Computed values

We ran HSE06 hybrid DFT on Ni3P2 (space group #115) (under uniaxial strain of +3% in the [100] direction) and found that its volume is 11.8 Å³ per atom.

When Pb3Mg2S5 (space group R3m) is calculated with r2SCAN+rVV10, the volume is 25.6 Å³ per atom.

When CdZn4S2Te3 (space group #8) is calculated with Stillinger-Weber (force field), the volume is 25.8 Å³ per atom.

Experimentally, C (R-3m) at ambient pressure has a volume of 8.74 Å³/atom (diffraction). We ran DFT-LDA on rhombohedral graphite (C) (space group R-3m) (at 4 GPa) and found that its volume is 7.8 Å³ per atom.

When Ca2AlNS2 (space group Cmc21) is calculated with GGA-PBEsol, the volume is 20.8 Å³ per atom.

Measurements on Sr2RuO4 (I4/mmm) at ambient pressure find a volume of 13.64 Å³/atom (diffraction). We ran CHGNet 0.3.0 (machine-learned potential) on layered perovskite Sr2RuO4 (space group #139) (at 5 GPa) and found that its volume is 13.6 Å³ per atom.

When WMoSe4 (space group #35) is calculated with GFN1-xTB (tight binding) (remark: doubtful: it relaxed to a cell whose proportions differ from the given one's by over 8%), the volume is 19.5 Å³ per atom.

When MgSbS2I (space group C2/m) is calculated with GGA-PBEsol, the volume is 24.3 Å³ per atom.

When GeO2 (P42/mnm) is measured, the volume is 9.23 Å³/atom (diffraction). When alpha-cristobalite GeO2 is calculated with GGA-PBEsol, the volume is 14.9 Å³ per atom.

We ran N12 on SnTi3C2Se2 (space group #156) and found that its volume is 14.6 Å³ per atom.

When YGe (space group #194) (starting prototype: NiAs) is calculated with r2SCAN meta-GGA, the volume is 25.9 Å³ per atom.

When RhGe (Pnma) is measured, the volume is 15.01 Å³/atom (diffraction). When RhGe (space group #62) is calculated with r2SCAN meta-GGA, the volume is 15.1 Å³ per atom.

We ran GGA-PBEsol on YGaH4F2 (space group #139) and found that its volume is 15.1 Å³ per atom.

We ran r2SCAN meta-GGA on YPd4Cu2Si (space group #166) and found that its volume is 15.2 Å³ per atom.

When Sr2IrZn (space group #11) is calculated with GGA-PBEsol, the volume is 26.8 Å³ per atom.

When Y2Hg2In (space group #127) (-3% (100) biaxial strain) is calculated with GGA-PBEsol, the volume is 24.1 Å³ per atom.

When Co4Ni3Ga (space group #139) (+1% (001) biaxial strain) is calculated with GGA-PBEsol, the volume is 10.8 Å³ per atom.

As measured, SiO2 (P41212) has a volume of 14.35 Å³/atom (diffraction). When alpha-cristobalite SiO2 (space group #92) is calculated with PET-MAD-S 1.6 (machine-learned potential), the volume is 14.4 Å³ per atom.

When Ta3B2 (space group #127) is calculated with OFR2, the volume is 12.5 Å³ per atom.

We ran r2SCAN meta-GGA on Ti3Bi2Sb (space group #63) and found that its volume is 21.6 Å³ per atom.

We ran HSE06 hybrid DFT on Bi2O2S (space group Pnnm) and found that its volume is 17.8 Å³ per atom.

When Mg2Hf2Pt4SbAs3 (space group #5) is calculated with optPBE-vdW, the volume is 20.4 Å³ per atom.

When MgNbRh2 (space group #225) is calculated with HSE06 hybrid DFT, the volume is 15.1 Å³ per atom.

We ran BEEF-vdW on UPd2Ge2 (space group I4/mmm) (remark: not the ground state) and found that its volume is 18.9 Å³ per atom.

We ran GGA-PBEsol on K2LiBi (space group #63) and found that its volume is 36.4 Å³ per atom.

We ran GFN1-xTB (tight binding) on B5AlN4P2 (space group #146) (+1% (0001) biaxial strain) and found that its volume is 9.3 Å³ per atom.

We ran optPBE-vdW on Nb2Cu (space group #194) and found that its volume is 16.3 Å³ per atom.

When In4GaYN6 (space group P3) is calculated with LAK, the volume is 15.7 Å³ per atom.

We ran GGA-PBEsol on GaPdMn2N (space group P4/mmm) (remark: not the ground state) and found that its volume is 12.0 Å³ per atom.

When In3Se4 (space group #166) (under uniaxial strain of -3.6% in the [1-100] direction) is calculated with r2SCAN+D3(BJ), the volume is 24.8 Å³ per atom.

We ran HSE06+D3(BJ) on Pt4SSe6Te (space group #156) (remark: doubtful: it relaxed to a cell whose proportions differ from the given one's by over 8%) and found that its volume is 19.2 Å³ per atom.

When SOCl2 (space group P21/c) (at 1 GPa) is calculated with PET-OMat-S+D3(BJ) (machine-learned potential), the volume is 21.7 Å³ per atom.